First-principles data

GeBr4 (space group I-42m), pressure: 4.5 GPa by LDA -> V/N 25 A^3/atom [experiment: GeBr4 (P21/c) at ambient pressure: volume 34.68 Å³/atom (93 K, diffraction)]
stannite Cu2CdSiTe4 (space group I-42m), ε_biax = -1.2% in the (110) plane by HSE06 -> effective mass of electrons 0.21 m0
Ti2Fe2Co2AlGa (space group P-4m2), fixed Ti2Fe2Ir2AlGa cell by HSEsol -> computed min. direct gap 1.109 eV
CsHgSbCl6 (space group P312) by r2SCAN -> V/N 36 A^3/atom
KGaBr6 (space group P1), fixed RbGaBr6 cell by PBEsol (remark: doubtful) -> hole eff. mass (directional harmonic avg.) 2.636 m0
Au2Se (space group Cmcm) by PBEsol -> V/N 22 A^3/atom
Sc2Se3 (space group Fddd), +1% biaxial strain in the (001) plane by PET-OMAD-S (machine-learned potential) -> strain energy per atom 1.432 meV atom⁻¹, average in-plane normal stress (+ tensile, − compressive) 0.975 GPa
Ga4AlSb5 (space group Cm), +0.8% biaxial strain in the (11-20) plane by PBEsol -> strain energy per atom 1.134 meV atom⁻¹, average in-plane normal stress (+ tensile, − compressive) 0.858 GPa
HfCoGe (space group Pnma), ε_biax = -1.2% in the (001) plane by r2SCAN -> V/N 15 A^3/atom
Ti4Mn3Fe (space group P4/mmm), +2% biaxial strain in the (100) plane by PBEsol -> density of states N(E) averaged over approximately E_F ± 0.2 eV 0.951 states/eV per atom, strain energy per atom 11.44 meV atom⁻¹, average in-plane normal stress (+ tensile, − compressive) 7.422 GPa
Al6P2AsSb3 (space group P3m1) by TASK -> computed band gap 1.3 eV
Gd2AgPtAl8Ge4 (space group C2/m) by SevenNet-l3i5 (machine-learned potential) -> V/N 20 A^3/atom
Au2AgPd2Zn2 (space group C2/m) by PBEsol (remark: without LO-TO splitting) -> highest phonon wavenumber at q = 0 (without LO–TO splitting) 210 cm^-1
VPtSe4 (space group C2/m) by r2SCAN+rVV10 (remark: doubtful: it includes the strain energy of another functional's geometry) -> heat of formation -0.6 eV per atom
FePt2 (space group I41/amd), in the ferromagnetic phase by PBEsol -> computed band gap 0.0 eV
Co2Pt3 (space group R-3m) by PET-OMat-S (machine-learned potential) -> bulk modulus 220 GPa